CeWO4Cl (Pc) was studied in PBE+D3, where its volume per atom equals 16 Å3/atom. Experimentally, it has a volume of 15.78 Å³/atom (298 K, diffraction).
Within DFT (PBEsol), AlSb (F-43m) is found to have a longitudinal sound speed cl of 4.68 km s⁻¹, a transverse speed of sound of 2.62 km s⁻¹ and a ΘD of 280 K. Experiment gives it a longitudinal speed of sound of 4.85 km/s (298 K), a transverse speed of sound of 2.84 km/s and a Debye temperature of 295.4 K (zincblende, from elastic constants, referred to 0 K).
ZrTe3O8 (Ia-3) was studied in B3LYP, where its calculated direct gap Eg^dir equals 5.45 eV.
chalcopyrite CuGaS2 (I-42d) was studied in rev-vdW-DF2, where its length of lattice vector a equals 5.345 Å and its unit-cell parameter c equals 10.581 Å. When it is measured, a = 5.35, c = 10.46 Å (chalcopyrite, 298 K).
Within revPBE+D3, Ga₂MgS₄ (C2/c) is found to have a length of lattice vector a of 12.513 Å, a cell parameter along the b axis of 22.425 Å, a unit-cell parameter c of 6.361 Å and a β of 108.75 deg.
ferroelectric LiNbO3 (R3c) was studied in RPBE, where its bulk modulus B equals 88 GPa. Experiment gives LiNbO3 (R3c) a bulk modulus of 112 GPa.
Within vdW-DF2, cubic Lu₂O₃ is found to have a length of lattice vector a of 10.618 Å. In experiments on Lu2O3 (Ia-3), a = 10.39 Å (D5_3 (bixbyite type), diffraction).
tetragonal Pt₂Si was studied in vdW-DF-cx, where its ΔEf equals -0.7 eV atom⁻¹. When it is measured, the formation enthalpy is -213 kJ/mol (298 K).
Within HSEsol, Ti2GeC MAX phase (P63/mmc) is found to have a volume per atom of 13 Å3/atom.
Within BLYP, ilmenite NiTiO3 (R-3) is found to have a static dielectric constant of 24. Experiment gives NiTiO3 (R-3) a static permittivity of 17.8 (ceramic, microwave frequency (GHz)).
Within HSE06+D3, CaFeSi2O6 (C2/c) is found to have a calculated direct gap Eg^dir of 3.73 eV.
Within r²SCAN+D4, tetragonal zircon BiVO4 (I41/amd) is found to have a volume per atom of 14 Å3/atom. In experiments on it, the volume is 14.63 Å³/atom (diffraction).
full-Heusler SnZrNi₂ was studied in vdW-DF-cx, where its longitudinal sound speed cl equals 5.10 km s⁻¹, its transverse speed of sound equals 2.41 km s⁻¹ and its ΘD equals 321 K. As measured, it has a Debye temperature of 318 K (calorimetric, low-temperature specific heat).
Within revPBE, rock-salt RbBr is found to have a longitudinal sound speed cl of 2.36 km s⁻¹, a transverse speed of sound of 1.36 km s⁻¹ and a ΘD of 123 K. In experiments on it, the longitudinal speed of sound is 2.59 km/s (at 298 K), the transverse speed of sound is 1.4 km/s (at 298 K) and the Debye temperature is 130 K (298 K, from elastic constants).
Within RPBE, Mg₂GeSe₄ (Pnma) is found to have a calculated direct gap Eg^dir of 1.54 eV. In the lab, it shows a band gap of 2.02 eV (orthorhombic, single crystal).
Within r²SCAN+D4, 6H-B NiBa₃Sb₂O₉ is found to have a length of lattice vector a of 5.783 Å and a unit-cell parameter c of 14.310 Å. In the lab, NiBa3Sb2O9 (P63mc) shows a = 5.837, c = 14.392 Å (diffraction).
Within HSE06+D3, Fe₂B₂O₅ (P-1) (remark: D3 may have made this false) is found to have a volume per atom of 10 Å3/atom.
In₂Zn₂S₅ (R3m) (on the r2SCAN+rVV10 structure) was studied in GLLB-SC, where its calculated bandgap equals 0.8 eV. As measured, it has a band gap of 2.7 eV (IIIa, 300 K, direct, E perpendicular to c, absorption).
Within vdW-DF3-opt2, scheelite-type GdLiF₄ is found to have a bulk modulus B of 81 GPa. As measured, it has a bulk modulus of 76 GPa (Birch-Murnaghan fit).
Within r²SCAN+D4, wurtzite CdSe (P6₃mc) is found to have a ΔEf of -0.7 eV atom⁻¹. In the lab, it shows a formation enthalpy of -34.6 kcal/mol (wurtzite, 298 K).
Within BEEF-vdW, monoclinic CrSrO₄ is found to have a volume per atom of 15 Å3/atom. Measurements on it find a volume of 14.26 Å³/atom (diffraction).
Within MS2, halite (NaCl) is found to have a bulk modulus B of 29 GPa. In the lab, NaCl (Fm-3m) shows a bulk modulus of 25 GPa (cubic, polycrystal, 293 K).
orthorhombic CrB was studied in BEEF-vdW, with its ensemble's spread, where its ΔEf equals -0.5 eV atom⁻¹. Experiment gives CrB (Cmcm) a formation enthalpy of -75.3 kJ/mol (298.15 K).
Within G₀W₀@r²SCAN, spinel Sc₂CdS₄ (on the r2SCAN structure) is found to have a calculated bandgap of 2.5 eV. Experimentally, it has a band gap of 2.3 eV (spinel).